First-principles data

formula & symmetry & case & theory & remark & result & experimental value \\
\hline
CsAs4N3O6 & P6/mmm & +3.6% shear strain between [1-100] and [11-20] & PBEsol & - & energy relative to the unstrained cell 2.613 meV/atom; shear stress 1.319 GPa & - \\
ordered Sn₀.₃₇₅Ge₀.₂₅Si₀.₃₇₅ & P3m1 & - & mBEEF & doubtful: it includes the strain energy of another functional's geometry & formation energy 0.20 eV per atom & - \\
Sr₃PbHf₂O₉ & P-3m1 & - & HSE06+BSE & - & binding energy of the lowest direct exciton 0.977 eV; energy of the lowest bright exciton 4.439 eV; onset of strong absorption (10 per μm) 4.353 eV; reflectance at 589 nm 12.44 %; refractive index at 589 nm 2.090 & - \\
ScAlSb2 & P63mc & - & TPSS & - & density of states within about 0.2 eV of the Fermi level 0.163 states/eV per atom & - \\
Co₂PtMn & Pmmm & - & PET-OMat-S (machine-learned potential) & not the ground state; without LO-TO splitting & highest zone-center phonon 249 cm⁻¹ & - \\
Ti₃Au₃Zn₃Al₂Ga & P-1 & P-1 order with 56% unlike pairs & PBEsol & - & volume 15.3 Å³ per atom & - \\
ordered Mg₀.₂₅Hg₀.₇₅S & R3m & +0.8% biaxial strain in the (0001) plane & r2SCAN & - & computed band gap 0.33 eV & - \\
Y2CuZn4Ga3 & P-4m2 & -2% biaxial strain in the (100) plane & SevenNet-0 (machine-learned potential) & - & energy relative to the unstrained cell 2.945 meV/atom; mean in-plane stress, positive in tension -1.355 GPa & - \\
CdHfSiO₅ & C2/c & - & MS2 & - & computed smallest direct gap 3.241 eV & - \\
Ru₂CuAl₆ & Immm & on the lattice of Ag2CuAl6 & HSE06 & - & density of states within about 0.2 eV of the Fermi level 0.364 states/eV per atom & - \\
YHfPt2 & P4/mmm & - & PBEsol & - & density of states within about 0.2 eV of the Fermi level 0.757 states/eV per atom; mean Fermi velocity 4.612 10⁵ m/s; shear modulus (Hill average) 39.97 GPa; Young's modulus (Hill average) 109.7 GPa; elastic constant C11 191.1 GPa; elastic constant C12 119.8 GPa & - \\
ordered W₀.₅Mo₀.₅Co₃ & P-6m2 & - & LDA & - & density of states within about 0.2 eV of the Fermi level 0.939 states/eV per atom; spin polarisation near the Fermi level 0.78 %; largest spin moment on one atom 0.254 μB & - \\
Sc₃AsSeS & Imm2 & -1.5% biaxial strain in the (001) plane & HSE06 & - & density of states within about 0.2 eV of the Fermi level 0.345 states/eV per atom & - \\
1T-SnSe2 & P-3m1 & +1.5% biaxial strain in the (10-10) plane & HSE06+D3 & - & lattice constant c 6.517 Å; density 5.541 g/cm³; mean distance to the nearest neighbour 2.689 Å; shortest distance from Sn to its first shell of neighbours 2.689 Å; longest distance from Sn to its first shell of neighbours 2.715 Å; strain normal to the (10-10) plane -0.458 % & unstrained SnSe2 (P-3m1): a = 3.808, c = 6.129 Å (powder X-ray diffraction); unstrained SnSe2 (trigonal, P-3m1): density 6.01 g/cm³ \\
Sc₅IrIn₄ & P4/mmm & +1% biaxial strain in the (001) plane & r2SCAN & - & strain normal to the (001) plane -1.260 % & - \\
Fe₇InN₂ & P4/mmm & - & PBEsol & - & volume 10.8 Å³ per atom & - \\
rutile TaO₂ & - & -3.6% biaxial strain in the (110) plane, other dimensions held & r2SCAN & - & density of states within about 0.2 eV of the Fermi level 0.310 states/eV per atom; energy relative to the unstrained cell 77.89 meV/atom; mean in-plane stress, positive in tension -31.92 GPa & - \\
In₄GaP₃As₂ & Imm2 & - & r2SCAN & - & lattice constant a 4.160 Å; lattice constant b 20.89 Å; lattice constant c 5.880 Å; density 5.014 g/cm³; mean distance to the nearest neighbour 2.503 Å & - \\
Y₂PdZnO₆ & R-3 & - & HSE06 & - & formation energy -2.26 eV per atom & - \\
hexagonal VSi₂ & - & -0.5% biaxial strain in the (11-20) plane & r2SCAN & - & lattice constant a 4.519 Å; lattice constant c 6.290 Å; density 4.781 g/cm³; mean distance to the nearest neighbour 2.462 Å; shortest distance from V to its first shell of neighbours 2.479 Å; longest distance from V to its first shell of neighbours 2.651 Å & unstrained VSi2 (hexagonal, P6222): a = 4.562 Å, density 4.7 g/cm³ \\
LaAu3As2 & C2/m & - & PET-OMAD-S (machine-learned potential) & - & formation energy -0.49 eV per atom & - \\
SnF₄ & C2/c & at 1 GPa & HSE06+D3 & - & longest distance from Sn to its first shell of neighbours 2.109 Å; change in volume -2.740 % & - \\
K2MgCoH6 & P-3m1 & - & HSE06 & - & formation energy -0.23 eV per atom & - \\
Mn₂Co₃GaS₈ & R-3m & - & MACE-MPA-0 (machine-learned potential) & not the ground state; without LO-TO splitting & highest zone-center phonon 280 cm⁻¹ & - \\
Nb₃Ti₂Se₇Te₃ & P3m1 & - & r2SCAN+rVV10 & - & volume 23.7 Å³ per atom & - \\
Si₇Ge₂Sn₅ & R3m & -1.6% biaxial strain in the (10-10) plane & PBEsol & - & volume 24.8 Å³ per atom & - \\
HfMo₃Se₂Te₆ & P3m1 & +1.2% uniaxial strain along [0001] & r2SCAN+rVV10 & - & lattice constant a 3.566 Å; lattice constant c 28.13 Å; density 7.449 g/cm³; mean distance to the nearest neighbour 2.699 Å; shortest distance from Te to its first shell of neighbours 2.727 Å; longest distance from Te to its first shell of neighbours 2.873 Å & - \\
Y₃PdIn₅ & P-62m & +1.5% uniaxial strain along [1-100] & PET-MAD-S 1.6 (machine-learned potential) & - & volume 24.2 Å³ per atom & - \\
CrSiO₃ & Pmma & - & SOGGA & not the ground state & largest spin moment on one atom 3.581 μB & - \\
InAs & Pa-3 & - & PET-OMat-S (machine-learned potential) & - & bulk modulus 46 GPa & InAs (F-43m): bulk modulus 58.4 GPa \\
CuNCO & Cmcm & - & TPSS & doubtful: it includes the strain energy of another functional's geometry & formation energy 0.41 eV per atom & - \\
LaYAl₂O₆ & Pmma & Pmma order with 67% unlike pairs & PBEsol & - & energy relative to the Imm2 order 4.437 meV/atom & - \\